When BaMnP₂O₇ in P1̄, #2 is calculated with r2SCAN+rVV10, the largest on-site spin moment is 4.337 μB.
We ran DFT (LDA) on Se substituting for O in Hf2O in Pnnm (1 in 8) and found that its D(E) averaged from about 0.4 eV below to about 0.4 eV above E_F is 0.384 states/eV per atom.
When Zr substituting for Nb in Sr2AlNbO6 in Fm-3m (1 in 4) is calculated with DFT-PBEsol, the lattice parameter a is 7.802 Å, the average nearest-neighbor distance at the 6-coordinate dopant site is 2.055 Å and the ΔV/V (per-atom volumes) is 1.429 %.
We ran DFT-PBEsol on the (001) face of LaSeO₃F in P2₁/m, #11 (20.1 Å film) and found that its computed E_gap is 3.9 eV.
When InGaS₃ in Cmc2₁, #36 is calculated with HSEsol, the computed E_gap is 2.7 eV. As measured, InGaS3 (P61) has a band gap of 2.73 eV (imaging spectroscopic ellipsometry).
When Al_B in Ta₅B₂Ge in I4/mcm, #140 (25% Al) is calculated with DFT (r2SCAN), the D(E) averaged from about 0.4 eV below to about 0.4 eV above E_F is 0.357 states/eV per atom.
When Ag₂Al₂STe₃ in C2, #5 is calculated with DFT-PBEsol, the conduction-band effective mass is 0.13 mₑ.
When Bi substituting for Sb in GaAl2P2Sb in Imm2 (1 in 5) is calculated with hybrid DFT (HSE06), the computed largest spacing between adjacent energy levels near the Fermi level is 1.354 eV and the computed HOMO-LUMO gap is 1.354 eV.
We ran DFT-PBEsol on Eu_Sr (next to 12 Rh and 6 Zn) in Sr₂Rh₅Zn₅ in Pmmm, #47 (1 in 4) and found that its substitution energy E_sub is -0.4 eV.
We ran DFT (r2SCAN) on the (010) face of ZrTiN in C2/m, #12 (6.3 Å film) and found that its D(E) averaged from about 0.2 eV below to about 0.2 eV above E_F is 0.844 states/eV per atom.
When Au_Cd (site 4 of 4) in Cd₄ZnS₄Te in R3m, #160 (1 in 16) is calculated with hybrid DFT (HSE06) (remark: doubtful), the M_tot per cell is 0.000 μB and the largest on-site spin moment is 0.063 μB.
When Va_W× in ordered W₀.₁₂₅Mo₀.₈₇₅ in R3̄m, #166 (32-atom cell) is calculated with r2SCAN+SOC (remark: doubtful), the D(E) averaged from about 0.4 eV below to about 0.4 eV above E_F is 0.564 states/eV per atom.